DFT results

Crystal & Space group & System & experiment & Theory & Remark & Result \\
\hline
Al$_{2}$Cu$_{3}$Ir & Cmmm, #65 & - & - & HSE06 hybrid DFT & - & bulk modulus K 150 GPa \\
Ga3SbNAs3 & Amm2 & - & - & DFT (PBEsol) & - & frequency of the lowest Γ-point optical mode (negative values denote imaginary frequencies) 37.11 cm-1 \\
Zr$_{3}$N$_{2}$ & R-3m, #166 & under uniaxial strain of +2.4% in the [1-100] direction & - & HSE06 hybrid DFT & - & calculated band-gap energy 0.00 eV \\
InLi$_{2}$Ca & Fm-3m, #225 & - & - & r2SCAN meta-GGA & - & formation enthalpy -0.35 eV atom⁻¹ \\
2H-AlCuO$_{2}$ & - & (10-10) plane strained biaxially by +0.8% & - & rigid-ion Morse (force field) & - & frequency of the lowest Γ-point optical mode (negative values denote imaginary frequencies) -64.66 cm-1 \\
TaKO$_{3}$ & R-3, #148 & - & - & WC & doubtful: it includes the strain energy of another functional's geometry & total energy with respect to the Pm-3m structure 44.50 meV/atom \\
Mg$_{2}$CaN$_{2}$ & P-3m1, #164 & under uniaxial strain of -0.75% in the [0001] direction & - & BLYP & - & elastic strain energy 0.398 meV/atom; uniaxial normal stress (compression negative) -1.121 GPa \\
CaMnCr4Se8 & F-43m & +1% uniaxial strain along [111], other dimensions held & - & HSE06 hybrid DFT & without LO-TO splitting & highest phonon wavenumber at q = 0 (without LO–TO splitting) 288 cm-1 \\
NbTaGe & Fmmm, #69 & - & - & mBEEF & - & calculated band-gap energy 0.00 eV \\
Cd$_{2}$PbS$_{2}$Se & Cmc2$_{1}$, #36 & - & - & DFT (PBEsol) & - & hole effective mass m$_{h}$* harmonically averaged over directions 1.078 m_0 \\
CsCl-type AlCo & - & (111) in-plane biaxial strain of +3%, no out-of-plane cell relaxation & - & HSE03 & - & density of states N(E) averaged over approximately E$_{F}$ ± 0.2 eV 0.249 states/eV per atom; Fermi velocity averaged over the Fermi surface 3.201 10⁵ m/s; elastic strain energy 29.71 meV/atom; half-trace of the in-plane stress tensor (compression negative) 13.26 GPa \\
GaAl3AsBi3 & P3m1 & - & - & r2SCAN meta-GGA & - & density of states N(E) averaged over approximately E$_{F}$ ± 0.2 eV 0.055 states/eV per atom \\
rhombohedral NbKO$_{3}$ & - & under uniaxial strain of +4.5% in the [11-20] direction & - & DFT-LDA & - & elastic strain energy 14.78 meV/atom; uniaxial normal stress (compression negative) 8.874 GPa \\
Ga$_{3}$Cd$_{3}$Sb$_{3}$Se$_{2}$S & Cm, #8 & - & - & mBEEF & - & hole effective mass m$_{h}$* harmonically averaged over directions 0.101 m_0 \\
Al$_{3}$InSb$_{4}$ & Pmm2, #25 & under uniaxial strain of +1.6% in the [100] direction & - & r²SCAN+D4 & without LO-TO splitting & highest phonon wavenumber at q = 0 (without LO–TO splitting) 330 cm-1 \\
YLaS$_{3}$ & Cmcm, #63 & - & YLaS3 (P21/m): band gap = 2.0 eV (at an unstated temperature) & HSE06 hybrid DFT & - & calculated band-gap energy 1.62 eV \\